Calculated properties

Calculations on RbNaBa2P2 (P-4m2) with AM05 yield a hole effective mass m_h* harmonically averaged over directions of 1.178 m_0, a Voigt–Reuss–Hill shear modulus of 10.30 GPa, an E_VRH of 27.28 GPa, an elastic tensor component C11 of 40.66 GPa and an elastic tensor component C12 of 24.27 GPa. Calculations on Ba4SnF10 (I4/m) with r²SCAN (remark: doubtful) yield a hole effective mass m_h* harmonically averaged over directions of 5.553 m_0. With r²SCAN, we obtain for PbGe3O8 (C2/m) a hole effective mass m_h* harmonically averaged over directions of 1.446 m_0. Calculations on 2H-WS2 (P63/mmc) (+1.2% shear strain between [11-20] and [1-100]) with GFN1-xTB (tight binding) yield a hole effective mass m_h* harmonically averaged over directions of 0.640 m_0, a strain-induced change in total energy of 0.637 meV atom⁻¹ and a shear stress τ of 0.992 GPa. As measured, WS2 (single layer, P63/mmc) has a hole mass of 0.4 m_e (monolayer, film, 110 K, ARPES). With AM05, we obtain for Hg3Cd5S7Se (P3m1, no. 156) a hole effective mass m_h* harmonically averaged over directions of 0.195 m_0. Calculations on C10H8BrN3O2 (P21/m, no. 11) (ε_biax = +2% in the (001) plane) with vdW-DF-cx (remark: doubtful: the k-points may have missed a band edge, or a crossing of bands) yield a hole effective mass m_h* harmonically averaged over directions of 6.329 m_0. With r2SCAN-L, we obtain for carbon dioxide-III (Cmce, no. 64) (+1.2% axial strain in the [100] direction) a hole effective mass m_h* harmonically averaged over directions of 3.434 m_0. Calculations on NaLa2TaO6 (P21/c) (+4.5% shear strain between [010] and [001]) with r²SCAN (remark: doubtful) yield a hole effective mass m_h* harmonically averaged over directions of 3.088 m_0. Calculations on Na4TaNb3N8 (P-4, no. 81) with GGA-PBEsol (remark: doubtful) yield a hole effective mass m_h* harmonically averaged over directions of 1.493 m_0. With GGA-PBEsol, we obtain for Ba5Bi2OTe (P4/mmm, no. 123) a hole effective mass m_h* harmonically averaged over directions of 0.155 m_0, a Voigt–Reuss–Hill shear modulus of 19.11 GPa, an E_VRH of 48.31 GPa, an elastic tensor component C11 of 66.71 GPa and an elastic tensor component C12 of 20.96 GPa. With r²SCAN, we obtain for Sn3SbO4F3 (R3, no. 146) a hole effective mass m_h* harmonically averaged over directions of 2.312 m_0. With TM, we obtain for LiLuS2 (R-3m, no. 166) (ε_biax = -1.5% in the (0001) plane) a hole effective mass m_h* harmonically averaged over directions of 0.540 m_0, a strain-induced change in total energy of 4.973 meV atom⁻¹ and a mean biaxial stress (tension positive) of -2.730 GPa. With OFR2, we obtain for Na2CdGeSe2Te2 (Fmm2, no. 42) (remark: doubtful: the gap is so narrow that the bands may be inverted) a hole effective mass m_h* harmonically averaged over directions of 0.801 m_0. With r²SCAN, we obtain for tetragonal calcium titanate (-0.75% axial strain in the [001] direction) a hole effective mass m_h* harmonically averaged over directions of 1.893 m_0, a strain-induced change in total energy of 0.686 meV atom⁻¹ and an axial stress under uniaxial loading (tensile positive) of -2.474 GPa. Calculations on Mg4ZnS5 (R3m, no. 160) (+1.5% axial strain along [11-20] at fixed cross-section) with LDA yield a hole effective mass m_h* harmonically averaged over directions of 0.653 m_0. Calculations on C7H5NS5 (P-1, no. 2) with r2SCAN+D4 yield a hole effective mass m_h* harmonically averaged over directions of 1.749 m_0.